Simulation summary

HgInPSe (R3m), (11-20) surface, 10.5 Å film by HSE => computed direct band gap 1.453 eV
Br2Pb3S2, (001) thin film, ca. 8 Å thick, in the ordered crystal's own setting, outermost Br sites occupied by I by HSE => computed direct band gap 2.337 eV
cuprite (Cu2O), (311) surface, 5.1-Å-thick slab by r²SCAN => computed direct band gap 0.903 eV [experiment: bulk Cu2O (cuprite, Pn-3m): band gap 2.17 eV (single crystal, 1.2 K, optical absorption)]
Ag2GeSTe2(010) surface (Cmc21), 7.3-Å-thick slab by HSE12s => computed direct band gap 1.526 eV
AsSbSr3(100) surface (Pmmn), 7.1-Å-thick slab by HSEsol => computed direct band gap 0.549 eV
Ca2H6Ru(111) surface (Fm-3m), 8.2-Å-thick slab by HSE12s => computed direct band gap 4.070 eV
AlBN2 (R3m), (11-20) surface, 8.5 Å film by GW (G₀W₀@r2SCAN) => computed direct band gap 4.574 eV
CaAg2Se2 (P-3m1), (11-20) surface, 8.6 Å film by DFT-LDA => computed direct band gap 0.704 eV
InBiTe2 (R-3m), (11-20) surface, 9.0 Å film by vdW-DF-cx => computed direct band gap 0.455 eV
BeSe4Zn3(11-20) surface (R3m), 5.8-Å-thick slab by HSE => computed direct band gap 3.186 eV
AsBiK6(11-20) surface (P-6m2), 8.9-Å-thick slab by HSE (remark: doubtful: the gap is so narrow that the bands may be crossed or inverted) => computed direct band gap 0.110 eV
Br5ClCs2Ti(100) surface (I4mm), 14.9-Å-thick slab by DFT-LDA => computed direct band gap 1.494 eV
Br3HgRb(001) surface (C2/m), 20.4-Å-thick slab by HSE => computed direct band gap 3.530 eV
Hg2SeTe (Pmn21), (110) surface, 12.0 Å film by HSE (remark: doubtful: the cells may differ in a second way, such as a distortion that only some of them made, so their differences needn't come from the stated change) => computed direct band gap 1.781 eV
Ag2GeTe3 (Cmc21), (110) surface, 13.2 Å film by HSE => computed direct band gap 1.203 eV
NaAg2AsO4 (I-42m), (100) surface, 7.4 Å film by DFT-LDA => computed direct band gap 0.771 eV
Bi2ClS4Sc(010) surface (C2/m), 5.9-Å-thick slab by r²SCAN => computed direct band gap 1.155 eV
In3Al2N3P2 (Cm) by r²SCAN (remark: doubtful: the gap is so narrow that the bands may be crossed or inverted) => computed direct band gap 0.076 eV
CaMgSb2(100) surface (Pmmn), 8.7-Å-thick slab by GGA-PBEsol (remark: doubtful: the gap is so narrow that the bands may be crossed or inverted) => computed direct band gap 0.288 eV
ilmenite-type O3SnZn(10-11) surface, 13.1-Å-thick slab by HSE => computed direct band gap 3.005 eV [experiment: bulk O3SnZn (R-3): band gap 3.7 eV (powder, optical absorption)]
Cu2SeSiTe2 (Cmc21) by BEEF-vdW => computed direct band gap 0.521 eV
Cd2SSe2Zn(110) surface (Cmc21), 18.6-Å-thick slab by HISS => computed direct band gap 2.097 eV
NbWO4 (I41md), (110) surface, 9.8 Å film by HISS (remark: doubtful) => computed direct band gap 0.601 eV
Ba3C3N3Rh (P63/m) by optPBE-vdW => computed direct band gap 0.936 eV